Task: estimate the HISS+SOC result for AlIn2P3 (I4/mmm).
Answer: calculated band gap 0.00 eV

Task: estimate the DFT (r2SCAN) result for Ga3LiCa (I-4m2) (uniaxial [100] strain of -4.5%, laterally clamped).
Answer: calculated band gap 0.00 eV

Task: estimate the HSEsol result for HfCrF6 (I4/mmm) (antiferromagnetic order between adjacent (110) planes).
Answer: calculated band gap 3.71 eV

Task: estimate the DFT-LDA result for Sn3Te (I-4).
Answer: calculated band gap 0.00 eV

Q: What does HSEsol give for PtCoSe4 (C2/m)?
A: The calculated band gap is 0.00 eV.

Q: What does hybrid DFT (HSE06) give for Cu3AsS4 (Pmc2_1)?
A: The calculated band gap is 0.00 eV.
When Cu3AsS4 (Pmn21) is measured, the band gap is 1.36 eV.

Q: What does hybrid DFT (HSE06) give for Pd5Ag2Se (I4mm)?
A: The calculated band gap is 0.00 eV.

Q: What does SOGGA11-X give for Cu2RuO2F4 (C2/m)?
A: The calculated band gap is 3.00 eV.